{"formula": "CoNbO4", "sg": "Cmmm", "case": "at 10 GPa", "xc": "CHGNet 0.3.0 (machine-learned potential)", "volume [Å³ per atom]": 10.2, "measured": "CoNbO4 (C2/m) at ambient pressure: volume = 11.76 Å³/atom (diffraction)"}
{"formula": "Co2PtNiGe8", "sg": "C2/m, #12", "case": "-0.8% biaxial strain in the (001) plane", "xc": "DFT (r2SCAN)", "volume [Å³ per atom]": 15.5}
{"formula": "cubic Rb3Bi", "sg": "Fm-3m", "xc": "SCAN", "volume [Å³ per atom]": 45.1}
{"formula": "L12 TiZn3", "case": "+2% uniaxial strain along [110]", "xc": "SevenNet-l3i5 (machine-learned potential)", "volume [Å³ per atom]": 15.2, "measured": "unstrained TiZn3 (Pm-3m): volume = 15.20 Å³/atom (diffraction)"}
{"formula": "NaTiO3", "sg": "P4mm, #99", "xc": "DFT (PBEsol)", "volume [Å³ per atom]": 13.1}
{"formula": "Nb5Al2C3", "sg": "R-3m, #166", "case": "+1.5% biaxial strain in the (0001) plane", "xc": "PET-OMAD-S (machine-learned potential)", "volume [Å³ per atom]": 13.9}
{"formula": "B2NP", "sg": "Cmm2, #35", "case": "at 1 GPa", "xc": "r2SCAN+D3(BJ)", "volume [Å³ per atom]": 12.4}
{"formula": "HfZr2N3", "sg": "Cm", "case": "-1.2% uniaxial strain along [001]", "xc": "PET-OMAD-S (machine-learned potential)", "volume [Å³ per atom]": 11.5}
{"formula": "lithium osmate (LiOsO3)", "sg": "R-3c, #167", "case": "-1.5% biaxial strain in the (0001) plane", "xc": "LAK", "volume [Å³ per atom]": 10.0}
{"formula": "MgCd3O4", "sg": "P3m1, #156", "xc": "MACE-MPA-0 (machine-learned potential)", "volume [Å³ per atom]": 15.8}
{"formula": "Mg2TiCrO6", "sg": "P4/mmm, #123", "xc": "SevenNet-0 (machine-learned potential)", "volume [Å³ per atom]": 11.1}
{"formula": "Ga6P2AsSb3", "sg": "Pm", "xc": "PET-MAD-S 1.6 (machine-learned potential)", "volume [Å³ per atom]": 24.8}
{"formula": "PdAu6AgIn2", "sg": "P3m1, #156", "case": "at 2 GPa", "xc": "DFT (PBE)", "volume [Å³ per atom]": 20.3}
{"formula": "Mg2GeO2S2", "sg": "Cm", "case": "+2.4% biaxial strain in the (001) plane", "xc": "MACE-MPA-0 (machine-learned potential)", "volume [Å³ per atom]": 16.3}
{"formula": "CoCu", "sg": "P-6m2", "xc": "MACE-MPA-0 (machine-learned potential)", "volume [Å³ per atom]": 11.4}
{"formula": "Cu8O3S", "sg": "P-42m, #111", "case": "+2% uniaxial strain along [110]", "xc": "MACE-MPA-0+D3(BJ) (machine-learned potential)", "remark": "doubtful: it relaxed to a cell whose proportions differ from the given one's by over 8%", "volume [Å³ per atom]": 13.9}